First-principles data

Ba2SnO4, (001) slab, thickness ~13 Å, Sr replacing the outermost Ba atoms by rev-vdW-DF2 -> electron affinity 2.11 eV
BiSbSeTe2 [R3m], sheet, 3 layers by r2SCAN+rVV10 (remark: doubtful) -> electron affinity 4.07 eV
(0001) Al2O3 surface [P3121, trigonal], film 5.5 angstroms in thickness by LDA -> electron affinity 3.75 eV [experiment: Al2O3 (amorphous): electron affinity = 3 eV]
Al2AsSb [P3m1], (11-20) surface, 10.4 Å film by PBE+D2 -> electron affinity 3.95 eV
(11-20) B4N3P surface [P3m1, trigonal], film 5.4 angstroms in thickness by r2SCAN -> electron affinity 3.98 eV
Sn2S3Se [C2/m, monoclinic], atomically thin sheet, layer number N = 1 by HSE06@PBE -> electron affinity 5.01 eV
(110) AlSb surface, film 8.7 angstroms in thickness by PBEsol -> electron affinity 4.24 eV [experiment: electron affinity = 3.65 eV (single crystal, (110) face, photoelectric threshold minus gap)]
SnGeSb4Se8, atomically thin sheet by rSCAN (remark: doubtful) -> electron affinity 5.46 eV
(100) HfSnO4 surface [P-421m, tetragonal], film 4.8 angstroms in thickness by HSE06@PBE -> electron affinity 5.15 eV
WSSe [Pm, monoclinic], atomically thin sheet, layer number N = 1 by optB86b-vdW (remark: doubtful) -> electron affinity 3.44 eV
AlIn7Ga4Te2Se10, atomically thin sheet by PBE+D4 (remark: doubtful) -> electron affinity 4.20 eV
chalcopyrite AgAlSe2 [I-42d], (110) surface, 10.7 Å film by HSE06 -> electron affinity 3.87 eV
(010) Al4PAs3 surface [Cm, monoclinic], film 10.0 angstroms in thickness by PBE -> electron affinity 4.54 eV
(100) In5P4As surface [Imm2, orthorhombic], film 8.5 angstroms in thickness by PBE+D3(BJ) -> electron affinity 4.03 eV
(10-11) R8 Si surface [R-3, rhombohedral], 15.0-Å-thick slab passivated with hydrogen by PBEsol -> electron affinity 4.03 eV
CdZn3S4, (11-20) slab, ~8 Å thick, indexed on the ordered crystal's axes, outermost S replaced by Te by PBE+D3 -> electron affinity 3.60 eV
GaAlP2 [P3m1], (11-20) surface, 9.7 Å film by LDA -> electron affinity 4.20 eV
AsSbSeTe2 [R3m], sheet, 1 layer by HSE06@PBE -> electron affinity 3.91 eV
PbBr2 [P-3m1], sheet, 2 layers by r2SCAN -> electron affinity 4.15 eV
(110) SnS2 surface [I-42d, tetragonal], film 8.7 angstroms in thickness by r2SCAN+rVV10 -> electron affinity 4.78 eV [experiment: SnS2 (P-3m1): electron affinity = 4.16 eV (single crystal, 300 K, slight surface contamination, possible band bending, XPS and IPES)]
(110) Ba2CaMoO6 surface [Fm-3m, cubic], film 5.9 angstroms in thickness by r2SCAN -> electron affinity 2.03 eV
(11-20) GaAlNAs surface [R3m, rhombohedral], film 5.3 angstroms in thickness by PBE -> electron affinity 4.24 eV
(110) Sc3InN4 surface [P4/mmm, tetragonal], film 11.3 angstroms in thickness by PBEsol -> electron affinity 3.14 eV
(110) NaCl surface, film 15.8 angstroms in thickness by revPBE -> electron affinity 1.60 eV [experiment: NaCl (Fm-3m): electron affinity = 0.8 eV (published photoelectric threshold minus luminescence-excitation gap)]
(11-20) MgZnO2 surface [R3m, rhombohedral], film 9.7 angstroms in thickness by PBEsol -> electron affinity 3.69 eV
Cd2PI [R3m], (11-20) surface, 6.5 Å film by PBE+D3 -> electron affinity 3.53 eV
(010) HfZrO4 surface [Pmmn, orthorhombic], film 7.2 angstroms in thickness by LDA -> electron affinity 2.84 eV
chloromagnesite (MgCl2), atomically thin sheet, layer number N = 1 by revPBE+D3(BJ) -> electron affinity 1.94 eV
(11-20) CdZrCSe surface [P3m1, trigonal], film 8.0 angstroms in thickness by r2SCAN -> electron affinity 3.61 eV
Si2Ge2H, atomically thin sheet, H → F in the outermost H layer by LDA -> electron affinity 7.04 eV
(11-20) β-CuCl surface, film 7.7 angstroms in thickness by PBE+D3(BJ) -> electron affinity 3.05 eV
CsCl, (001) slab, thickness ~14 Å, Ag replacing the outermost Cs atoms by PBEsol -> electron affinity 4.90 eV